DFT results

Task: estimate the DFT-PBE result for YTi4Cu3O12 (yttrium titanium copper oxide) (space group Im-3) (uniaxial strain ε = +1.6% along [111]).
Answer: mean atomic volume 10.5 A^3/atom

Q: What does DFT-PBEsol give for Ge3Si2Sn (space group Imm2) (ε_biax = +1.2% in the (001) plane)?
A: The mean atomic volume is 23.7 A^3/atom.

Q: What does EAM (force field) give for Au7Cu3 (space group C2)?
A: The mean atomic volume is 14.9 A^3/atom.

Q: What does PET-OMat-S (machine-learned potential) give for CoNi2O6Te (space group R3) (ε_biax = -1.5% in the (0001) plane)?
A: The mean atomic volume is 10.7 A^3/atom.

Q: What does DFT-PBE give for alpha-quartz SiO2 (space group P3221) (+3% uniaxial strain along [0001], other dimensions held)?
A: The calculated E_g is 5.55 eV.
As measured, unstrained SiO2 (quartz, P3121) has a band gap of 9.0 eV (approximate).

Q: What does DFT-PBEsol give for Sc3AlN4 (scandium aluminum nitride) (space group Cmmm)?
A: The lattice parameter a is 6.176 Å, the b-axis length is 8.805 Å, the c-axis length is 3.099 Å, the density ρ is 4.294 g/cm^3 and the average nearest-neighbour interatomic distance is 2.168 Å.

Q: What does LDA+U give for Pb2ZrTiO6 (lead zirconium titanium oxide) (space group I4/m) (remark: without LO-TO splitting)?
A: The ω_max(Γ) is 809 cm^-1.

Q: What does MACE-MPA-0 (machine-learned potential) give for LuBiIn2O6 (lutetium bismuth indium oxide) (space group P-3m1)?
A: The formation enthalpy is -2.13 eV atom⁻¹.

Q: What does PET-OMAD-S (machine-learned potential) give for Al2CNTi4 (space group P-3m1)?
A: The mean atomic volume is 13.2 A^3/atom.

Q: What does DFT-PBE give for ZrTaSi2 (zirconium tantalum silicide) (space group R-3m)?
A: The calculated E_g is 0.00 eV.

Task: estimate the DFT-r2SCAN result for a 2D sheet of Hf2S3Se3Sn (both in-plane lattice constants changed by +3%).
Answer: EA 5.60 eV

Task: estimate the PBE+U result for the Eu-Ga-Al-Sn compound Eu5Ga2Al3Sn (space group P-6m2).
Answer: formation enthalpy -0.48 eV atom⁻¹

Q: What does DFT-PBEsol give for the Mn-Ir-Co compound Mn2IrCo (space group C2/m) (+3% biaxial (001) strain at constant perpendicular cell length) (remark: not the ground state)?
A: The N(E) within ~0.2 eV of E_F is 1.443 states/eV per atom, the ⟨v_F⟩ is 2.803 10⁵ m/s, the spin polarization near the Fermi level is 13.82 %, the largest atomic spin magnetic moment is 1.176 Bohr magnetons, the energy difference ΔE with respect to the unstrained lattice is 37.19 meV per atom and the half-trace of the in-plane stress tensor (compression negative) is 16.35 GPa.

Task: estimate the DFT-PBE result for the Al-Os compound Al13Os4 (space group C2/m) (uniaxial strain ε = +0.75% along [100]).
Answer: lattice parameter a 17.85 Å, b-axis length 4.233 Å, c-axis length 7.808 Å, density ρ 6.956 g/cm^3, average nearest-neighbour interatomic distance 2.568 Å and distance from aluminum to the closest atom in its first coordination shell 2.494 Å

Q: What does r2SCAN+D3(BJ) give for GeMg2O4 (space group P-3m1) (uniaxial strain ε = +1.6% along [11-20])?
A: The m_e* is 0.39 m0.

Task: estimate the DFT (LDA) result for C40 CrSi2 (+2.4% [0001] uniaxial strain, lateral dimensions fixed).
Answer: orientationally averaged effective hole mass (harmonic average) 1.059 m0, energy difference ΔE with respect to the unstrained lattice 8.479 meV per atom and uniaxial stress σ (positive in tension) 9.722 GPa
When unstrained CrSi2 (C40, P6222) is measured, the hole mass is 5 m_e (density-of-states, approximate).

Q: What does DFT-PBEsol give for LiSbS2 (space group R-3m)?
A: The mean atomic volume is 19.8 A^3/atom.

Q: What does DFT-r2SCAN give for Ge6Sn2Se7Te (space group Pm) (+3% biaxial strain in the (001) plane)?
A: The energy difference ΔE with respect to the unstrained lattice is 9.442 meV per atom and the half-trace of the in-plane stress tensor (compression negative) is 0.041 GPa.

Task: estimate the DFT-PBE result for Al5As5GaP (space group P3m1) (ε_biax = -0.75% in the (0001) plane).
Answer: mean atomic volume 18.3 A^3/atom

Q: What does DFT-PBEsol give for VNbO4 (vanadium niobium oxide) (space group P-42_1m) (ε_biax = -2.4% in the (110) plane)?
A: The total magnetic moment per atom is 0.33 μ_B/atom.

Task: estimate the DFT-PBEsol result for B1 CNb.
Answer: density ρ 7.918 g/cm^3, average nearest-neighbour interatomic distance 2.224 Å, lattice parameter a 4.448 Å and average of the 6 shortest interatomic distances from the C site 2.224 Å
In the lab, it shows a density of 7.82 g/cm³ (cubic, 298 K) and a = 4.47 Å (face centered cubic).

Q: What does MACE-MPA-0 (machine-learned potential) give for CN8Si5 (space group R-3m)?
A: The arithmetic mean of the Voigt and Reuss shear moduli is 166.5 GPa, the E_Hill is 420.3 GPa, the C11 is 623.8 GPa, the C12 is 153.9 GPa, the C13 is 106.5 GPa and the C33 is 672.0 GPa.

Task: estimate the DFT-PBEsol result for epsilon-FeSi (space group P2_13) (uniaxial strain ε = -0.8% along [111]) (remark: without LO-TO splitting).
Answer: ω_max(Γ) 489 cm^-1
Experimentally, unstrained FeSi (cubic B20, P213) has a highest zone-centre phonon of 436 cm⁻¹ (Raman scattering).

Q: What does DFT-PBEsol give for Ni2Pt2GeSi3 (space group Pm) (at 10 GPa)?
A: The calculated E_g is 0.00 eV.

Q: What does DFT-PBEsol give for a sheet of Sn2SO (-1% biaxial strain in its plane) (remark: doubtful)?
A: The VBM depth below vacuum is 5.04 eV.

Task: estimate the optB86b-vdW+U result for cubic MnO4V2.
Answer: total magnetic moment per atom 0.14 μ_B/atom
Measurements on it find a saturation moment per atom of 0.3 μB (spinel, 4.2 K).

Q: What does DFT-PBE give for CaPbHf2O6 (calcium lead hafnium oxide) (space group P4/mmm) (remark: doubtful)?
A: The orientationally averaged effective hole mass (harmonic average) is 1.815 m0.

Task: estimate the WC result for CaLa2S4 (space group I-42d) (+2% biaxial strain in the (001) plane).
Answer: calculated smallest valence-to-conduction band gap at the same k-point 2.162 eV
In experiments on unstrained CaLa2S4 (Th3P4 type, I-43d), the band gap is 2.7 eV (powder).

Task: estimate the r2SCAN+rVV10 result for Ge2PbSi (space group P3m1) (-2.25% [0001] uniaxial strain, lateral dimensions fixed).
Answer: N(E) within ~0.2 eV of E_F 0.091 states/eV per atom

Task: estimate the DFT-PBE result for AlInPSb (space group R3m) (remark: doubtful: the gap is so narrow that the bands may be crossed or inverted).
Answer: calculated E_g 0.07 eV

Task: estimate the GFN1-xTB (tight binding) result for B2NP (space group P-4m2) (-2.4% biaxial (001) strain at constant perpendicular cell length).
Answer: orientationally averaged effective hole mass (harmonic average) 0.388 m0, energy difference ΔE with respect to the unstrained lattice 18.95 meV per atom and half-trace of the in-plane stress tensor (compression negative) -15.05 GPa

Q: What does PET-OMat-S (machine-learned potential) give for zinc-blende ClCu (space group F-43m)?
A: The bulk modulus B is 52 GPa.
Experiment gives it a bulk modulus of 39.33 GPa (zincblende, single crystal, adiabatic, ultrasonic pulse).